DFT results

[HSE06] La2Rh4IrAs3 in P-4m2: calculated band gap = 0.00 eV
[r²SCANh] ordered Ta1.5Nb0.5O3 in P-1, uniaxial strain ∥ [100]: +2.4%: calculated band gap = 0.97 eV
[LDA] mercurous iodide in Pm-3m, at p = 0.5 GPa: calculated band gap = 0.00 eV [measured: HgI (I4/mmm): band gap 2.37 eV (at 300 K, by optical absorption, on a single crystal)]
[r²SCAN0] chalcopyrite CuGaSe2 in I-42d: calculated band gap = 2.23 eV [measured: band gap 1.7 eV (chalcopyrite)]
[TM] AuNiP in P4/nmm: calculated band gap = 0.00 eV
[HSE06] Bi2CN2O2 in P-3m1, +1.2% biaxial strain in the (10-10) plane: calculated band gap = 2.92 eV
[GW (G0W0 from PBE)] Y2CuAgO4 in P-6m2: calculated band gap = 3.44 eV
[HSE06] Pb2MgZnS4 in Pmmm, cell parameters taken from Pb2MgZnSe4: calculated band gap = 0.00 eV
[DD-r²SCANH] tantalum pentoxide in C2/m (remark: doubtful: a label or description may not fit the structure that was computed): calculated band gap = 5.75 eV [measured: Ta2O5 (phase not stated): band gap 4.2 eV (300 K)]
[HSE06] MgBePbSiAs4 in C2: calculated band gap = 0.74 eV
[HSE06] Mo3C2 in P4/mbm, on the lattice of Mo3B2: calculated band gap = 0.00 eV [measured: unstrained Mo3C2 (phase not stated): band gap 0 eV (metallic, no gap)]
[HISS] scheelite-type calcium molybdate: calculated band gap = 5.37 eV [measured: band gap 4.76 eV (single crystal, optical absorption edge)]
[HSE06] PdIn3Bi3 in I4mm: calculated band gap = 0.00 eV
[HSEsol] K3TeO4F in P-43m: calculated band gap = 5.06 eV
[HLE17] NbMo6 in R-3m, ε_biax = +1.2% in the (0001) plane: calculated band gap = 0.00 eV
[N12] NaTaF3 in Imma, cell parameters taken from NaVF3 (remark: doubtful: a missing or small moment may come from starting with too little spin, or none): calculated band gap = 0.00 eV
[HSE06] K2MgCl2I2 in I4/mmm, at 1.5 GPa: calculated band gap = 4.88 eV
[GW (G0W0 from r²SCAN)] B2SbAs in Cm, uniaxial strain ∥ [100]: +1%: calculated band gap = 1.28 eV
[r2SCAN] Ba3Sr5Ti8O24 in P4/mmm, -1.5% biaxial strain in the (110) plane: calculated band gap = 2.21 eV
[r2SCAN] Mo3Pt5 in Pmm2, [100] axis strained by +3.6%, remaining dimensions unchanged: calculated band gap = 0.00 eV
[SCAN] CoAgAl2 in Fm-3m: calculated band gap = 0.00 eV
[optB88-vdW] silver thiophosphate in I-42m: calculated band gap = 0.97 eV [measured: Ag3PS4 (Pmn21): band gap 2.43 eV (powder, diffuse reflectance)]
[B1WC] Cd3CaO4 in Cmmm, ε_biax = +1% in the (001) plane: calculated band gap = 1.35 eV
[HSE06] KVHFCl2 in Pmmm: calculated band gap = 0.00 eV